{"compound": "layered Li2MnO3", "space_group": "C2/m", "expt.": "volume = 8.24 Å³/atom (diffraction)", "method": "LDA", "atomic volume [Å³ per atom]": 7.8}
{"compound": "WMo3S5Se3", "space_group": "Pm", "method": "PBE0@PBE", "calculated direct band gap [eV]": 2.329}
{"compound": "Mn3Fe9Co4", "space_group": "Pmmm", "system": "+1.5% uniaxial strain along [001], other dimensions held", "method": "GGA-PBEsol", "net magnetization [μB/atom]": 2.08}
{"compound": "NdFeC2", "space_group": "P41", "method": "GGA-PBE", "remark": "4f levels left out", "calculated band gap on the k-point mesh, which may exceed the true gap (0 if below 0.1 eV) [eV]": 0.00}
{"compound": "TaMoS4", "space_group": "P-6m2", "system": "at 6 GPa", "method": "PBE+D3(BJ)", "ΔV/V0 [%]": -7.992}
{"compound": "V3B4", "space_group": "Immm", "expt.": "volume = 8.52 Å³/atom (diffraction)", "method": "LDA", "atomic volume [Å³ per atom]": 8.1}
{"compound": "HfZr5N6", "space_group": "C2/m", "system": "+1% uniaxial strain along [001]", "method": "GGA-PBE", "lattice parameter a [Å]": 5.593, "unit-cell parameter b [Å]": 9.697, "unit-cell edge length c [Å]": 5.661, "calculated density [g/cm^3]": 8.249, "avg. NN distance rNN [Å]": 2.277, "shortest N nearest-neighbour distance [Å]": 2.264}
{"compound": "hcp elemental ruthenium", "space_group": "P63/mmc", "system": "+1.12% shear strain between [0001] and [1-100]", "method": "EAM (force field)", "remark": "without LO-TO splitting", "highest Γ-point phonon frequency [1/cm]": 318}
{"compound": "NiCu2", "space_group": "Fm-3m", "system": "on the lattice of NiPt2", "method": "LDA", "maximum local spin moment [μ_B]": 0.000}
{"compound": "copper monobromide", "system": "sheet", "method": "CHGNet 0.3.0 (machine-learned potential)", "average in-plane Young's modulus of the sheet [N/m]": 24.62}
{"compound": "SnGeSi", "space_group": "C2/m", "system": "-0.5% biaxial strain in the (001) plane", "method": "LDA", "atomic volume [Å³ per atom]": 24.1}
{"compound": "silicon(IV) oxide", "space_group": "I41/amd", "system": "at 9 GPa", "expt.": "SiO2 (quartz, P3121) at ambient pressure: band gap = 9.0 eV (approximate)", "method": "TPSS", "calculated band-gap energy [eV]": 7.03}